First-principles data

| formula | symmetry | theory | remark | result | expt. |
|---|---|---|---|---|---|
| TiMn2 | P63/mmc | rVV10 | - | spin moment per Ti atom 0.00 μ_B; spin moment per Mn atom 0.00 μ_B | - |
| tetragonal BiIO | P4/nmm, #129 | r2SCAN+D3 | the highest of several in any direction | LO(Γ) frequency 498 cm^-1 | - |
| diamond-cubic Ge | Fd-3m | revPBE+D3 | - | TO(Γ) frequency 292 cm^-1; LO(Γ) frequency 292 cm^-1 | zone-centre TO phonon 298 cm⁻¹ (diamond, 300 K, Raman phonon), zone-centre LO phonon 9.12 THz (diamond) |
| magnesite (CMgO3) | R-3c, #167 | vdW-DF-cx | - | aggregate shear modulus 66.6 GPa; polycrystalline elastic modulus E 166 GPa; isotropic transverse contraction ratio 0.244; elastic constant C11 249 GPa; elastic constant C12 69.7 GPa; elastic constant C13 55.3 GPa | shear modulus 68 GPa (Voigt-Reuss-Hill average of ultrasonic constants), Young's modulus 169.7 GPa (magnesite), Poisson's ratio 0.247 (magnesite), C11 260.3 GPa (Brillouin spectroscopy), C12 75.6 GPa (magnesite, 298 K), C13 58.8 GPa (magnesite, 298 K) |
| NbO6Sr2Yb | P2_1/c, #14 | RPBE | - | average volume per atom 15 A^3/atom | volume 13.83 Å³/atom (295 K, diffraction) |
| rock-salt SbY | - | r²SCAN | - | bulk elastic modulus 64 GPa | bulk modulus 66 GPa (NaCl type) |
| Rh | Fm-3m, #225 | r2SCAN+D4 | - | average volume per atom 14 A^3/atom | volume 13.75 Å³/atom (diffraction) |
| Sn2P2S6 | Pc | r2SCAN+rVV10 | - | a-axis lattice constant 6.541 Å; unit-cell edge length b 7.460 Å; lattice parameter c 11.526 Å; crystallographic angle β 123.87 ° | a = 6.529, b = 7.485, c = 11.317 Å (on the paper's own axes) |
| RbPSe6 | Pca21 | HSEsol | - | a-axis lattice constant 11.798 Å; unit-cell edge length b 6.855 Å; lattice parameter c 11.381 Å | a = 11.776, b = 6.858, c = 11.46 Å (293 K, diffraction, on the paper's own axes) |
| bcc Mo | - | HSE06 | - | net magnetization 0.0 μB/atom | - |
| C15 Cr2Zr | Fd-3m, #227 | OFR2 | - | spin moment per Cr atom 0.00 μ_B | - |
| NaCl-type SrTe | - | r2SCAN+D4 | - | bulk elastic modulus 36 GPa | bulk modulus 40 GPa (powder, high-pressure X-ray diffraction) |
| CsI3Sn | Pnma, #62 | revPBE+D3 | it relaxed far from the starting structure | calculated smallest direct band-gap energy Eg,dir 0.67 eV | - |
| perovskite CoF3Rb | - | r²SCAN | - | calculated band-gap energy 1.9 eV | - |
| Yb | Fm-3m | revPBE | - | longitudinal velocity of sound 2.10 km/s; S-wave velocity VS 1.26 km/s; Debye temperature TD 115 K | Yb (fcc, Fm-3m): longitudinal speed of sound 1820 m/s, or 1.82 km/s; Yb (α): Debye temperature 118 K (0 K, from elastic constants) |
| FeGe3K2Se8 | P2_1, #4 | PBE | - | average volume per atom 31 A^3/atom | volume 28.22 Å³/atom (153 K, diffraction) |